DFT results

formula  symmetry  functional  volume per atom [Å^3/atom]  observed
ScNbO  P4/nmm  r2SCAN  14  -
Na2FeBO4  Pc  r2SCAN+U  11  -
CdSeO3  Pnma  r2SCAN  14  volume = 13.43 Å³/atom (298 K, diffraction)
Ag3Cr2P2S10  Cm  r2SCAN+rVV10  21  -